First-principles data

MgFePd6 (space group I4mm) by DFT (r2SCAN) -> density of states within about 0.2 eV of the Fermi level 0.713 states/eV per atom, spin polarisation near the Fermi level -48.11 %, largest spin moment on one atom 3.520 μB
ZrSi3C4 (space group Amm2), on the lattice of TiSi3C4 by DFT-PBEsol -> bulk modulus 243 GPa
Mg2Zn2SeTe3 (space group P3m1) by SevenNet-0+D3(BJ) (machine-learned potential) -> bulk modulus 45 GPa
Sb4SeS2 (space group R-3m) by r2SCAN+rVV10 -> elastic constant C44 26.05 GPa, Poisson's ratio (Hill average) 0.264
rutile SnO2 (space group P42/mnm) by DFT (LDA) -> electron effective mass 0.19 electron masses; vs experiment: electron mass 0.3 m_e (density-of-states)
Sc3RhGaAl2SnGe (space group Ima2) by DFT (r2SCAN) -> density 5.570 g/cm³, mean distance to the nearest neighbour 2.660 Å, lattice constant a 8.242 Å, lattice constant b 11.75 Å, lattice constant c 6.807 Å
In3S (space group Imm2) by DFT (r2SCAN) (remark: doubtful) -> lattice constant a 4.039 Å, lattice constant c 4.896 Å
W2Pt4Ni3 (space group C2/m), -1.2% uniaxial strain along [100] by DFT (r2SCAN) -> volume 14 Å³ per atom
Zr2Ta3NbN2 (space group P4mm), -1.6% biaxial strain in the (001) plane by r2SCAN+SOC -> volume 15 Å³ per atom
HgCl (space group I4/mmm) by HSEsol -> electron effective mass 0.61 electron masses
C16H14IN3Se2 (space group P1) by HSEsol -> calculated smallest direct gap 3.598 eV
Ti5Pt3 (space group P4/mmm) by DFT (r2SCAN) -> density 10.77 g/cm³, mean distance to the nearest neighbour 2.730 Å, lattice constant a 3.198 Å, lattice constant c 12.43 Å, mean distance from the Pt site to its 8 nearest neighbours 2.732 Å
Rb2O8IBr (space group I-4m2), at 7.5 GPa by hybrid DFT (HSE06) -> change in volume -19.61 %
In6NP4As (space group P3m1) by MACE-MPA-0 (machine-learned potential) -> volume 25 Å³ per atom
PtIn3 (space group I4/mmm) by hybrid DFT (HSE06) -> density of states within about 0.2 eV of the Fermi level 0.357 states/eV per atom, mean Fermi velocity 11.33 10⁵ m/s
Ca2ScRuO6 (space group C2/m) by DFT-PBEsol -> magnetic moment 0.3 μB per atom
Mn2Ni3 (space group I4/mmm) by DFT-PBEsol (remark: not the ground state; doubtful: it relaxed to a cell whose proportions differ from the given one's by over 8%) -> magnetic moment 1.6 μB per atom
ordered GaTe0.5S0.5 (space group P4/mmm), at 2 GPa by DFT-PBEsol -> density of states within about 0.2 eV of the Fermi level 0.336 states/eV per atom, mean Fermi velocity 9.107 10⁵ m/s
Ba3SrNb2O9 (space group P63/mmc) by DFT (r2SCAN) -> volume 17 Å³ per atom; vs experiment: volume 16.33 Å³/atom (diffraction)
Ca2MgAuN (space group P4/mmm), on the lattice of Ca2MgZnN by DFT-PBEsol -> elastic constant C33 122.1 GPa, elastic constant C44 33.24 GPa, Poisson's ratio (Hill average) 0.257, longitudinal speed of sound in a polycrystal 4.481 km/s, transverse speed of sound in a polycrystal 2.564 km/s, elastic Debye temperature 312.6 K
La3YLu2O9 (space group P3m1) by hybrid DFT (HSE06) -> lattice constant a 3.773 Å, lattice constant c 17.87 Å, density 7.534 g/cm³, mean distance to the nearest neighbour 2.321 Å, shortest distance from Lu to its first shell of neighbours 2.179 Å, longest distance from Lu to its first shell of neighbours 2.230 Å
UV2 (space group Fd-3m) by DFT (r2SCAN) -> formation energy 0.2 eV per atom
HfTaCoSi2 (space group I-4m2) by PBEsol+DMFT -> largest lasting moment of a d shell in the paramagnet 0.626 μB, largest instantaneous moment of a d shell 1.522 μB, mass enhancement of the quasiparticles 1.496
CrCd3Te4 (space group P-43m) by DFT (r2SCAN) -> density of states within about 0.2 eV of the Fermi level 0.667 states/eV per atom, spin polarisation near the Fermi level 100 %, largest spin moment on one atom 3.588 μB